DFT results

Na2(OH)2·3H2O in Cm by r2SCAN+rVV10 => calculated minimum direct band gap 4.77 eV
WRe₂Ni₂Os in P2₁/m by r²SCAN => mean atomic volume 13.3 Å³ per atom
K₃BeH₅ in I4/mcm, start: r²SCAN by G₀W₀@r2SCAN => minimum direct G0W0 band gap (r2SCAN starting point) 6.90 eV, difference between the direct and fundamental band gaps (G0W0 from r2SCAN) 0.00 eV
CoScTe in P6₃mc by r²SCAN => ρ_calc 7.22 g/cm³, formation energy with respect to competing phases 299 meV atom⁻¹, cohesive energy 4.30 eV atom⁻¹
2H-niobium disulfide in P6₃/mmc by r²SCAN => mean atomic volume 20.5 Å³ per atom
silver hexathiohypodiphosphate (Ag₂PS₃) in P1̄ by r2SCAN+D4 => ρ_calc 4.56 g/cm³
Rb2NiPdF6 in P4/mmm by r2SCAN linear response => linear-response magnon bandwidth W 335 meV, paramagnetic Curie temperature θ_p from linear-response theory -626 K, linear-response magnon speed 68.8 km/s, linear-response MFA antiferromagnetic transition temperature T_N 856 K
YSCl in Pmmn by r2SCAN+rVV10 => ρ_calc 3.27 g/cm³, formation energy with respect to competing phases 12 meV atom⁻¹, cohesive energy 5.44 eV atom⁻¹
Li₆CaPb₂ in P3̄m1 by r²SCAN => compression modulus 27 GPa
Zn₂Hf₃Ta₂O₁₃ in P1 by HSE06 => calculated band-gap energy 5.04 eV
AcPTe in P2₁/m by HSE06 => calculated band-gap energy 1.09 eV
RhBS₂ in I4̄2d by r2SCAN+rVV10 => ρ_calc 5.30 g/cm³, formation energy with respect to competing phases 326 meV atom⁻¹, cohesive energy 4.78 eV atom⁻¹, DOS at the Fermi level 0.12 per eV per atom
Rb6AuBiTe in Imm2 by r2SCAN+rVV10 => mean atomic volume 50.9 Å³ per atom
GdHg in Pm3̄m by PBE => formation energy from the elements -0.52 eV atom⁻¹
AgHgSCl in Pmma by r2SCAN+rVV10 => magnetic moment per atom 0.00 Bohr magnetons per atom
hexagonal Ta5Si3 in P63/mcm by r²SCAN => formation energy from the elements -0.55 eV atom⁻¹ [observed: Ta5Si3 (I4/mcm): formation enthalpy -76 kcal/mol (298 K)]
Hg2As3I in C2/c by r2SCAN+rVV10 => magnetic moment per atom 0.00 Bohr magnetons per atom
K2SnBr6 in P4/mnc by r2SCAN+rVV10 => ρ_calc 3.93 g/cm³, formation energy with respect to competing phases 5 meV atom⁻¹, cohesive energy 2.94 eV atom⁻¹ [observed: K2SnBr6 (phase not stated): density 3.783 g/cm³]
nickel selenate (NiSeO₄) in Cmcm by r2SCAN+U => mean atomic volume 11.7 Å³ per atom [observed: volume 11.58 Å³/atom (diffraction)]
MgIn₂F₄ in Imm2 by r²SCAN => mean atomic volume 17.4 Å³ per atom
B2 PtAl in Pm-3m, no spin by PBE => mean atomic volume 14.8 Å³ per atom
YCoP in I4₁md, no spin by r²SCAN => ρ_calc 5.96 g/cm³, cohesive energy 5.16 eV atom⁻¹, DOS at the Fermi level 0.799 per eV per atom
NaFe₄As₄ in P4mm, transition: Néel by r2SCAN linear response => paramagnetic Curie temperature θ_p from linear-response theory -2985 K, linear-response magnon bandwidth W 291 meV, linear-response magnon speed 65.3 km/s
LiMnGa₂O₅ in C2/m by r2SCAN+U => calculated band-gap energy 1.74 eV
BaIr₂Sb₂ in I4/mmm by r2SCAN+rVV10 => mean atomic volume 24.5 Å³ per atom
Th₃CoNi₂Ga₃ in P6̄2m by r²SCAN => formation energy from the elements -0.57 eV atom⁻¹
MgPtO₃ in P6₃22 by HSE06 => calculated band-gap energy 3.57 eV
Cu₂CdHfTe₄ in Pma2 by HSEsol => calculated band-gap energy 2.26 eV
Gd₂Ru₂In in Immm by r²SCAN => highest magnetic moment on any atom 7.12 μ_B, magnetization 1.52 T, absolute spin polarisation at the Fermi level 16 %
tetragonal double perovskite barium holmium tantalate by GW (G₀W₀@r2SCAN) (remark: 4f levels left out) => calculated band-gap energy 5.59 eV
BaCr₂F₁₂ in R3̄ by r2SCAN+U => energy required to liberate one F₂ molecule 0.74 eV per molecule, relative mass loss Δm/m_0 for the first F₂ release step 4.0 %
NaCoF4 in P21/c by r2SCAN+U => largest altermagnetic splitting between spin-up and spin-down bands 0.09 eV, mean altermagnetic band splitting 0.015 eV, energy of the lowest non-altermagnetic order relative to the lowest altermagnetic order -0.1 meV per magnetic atom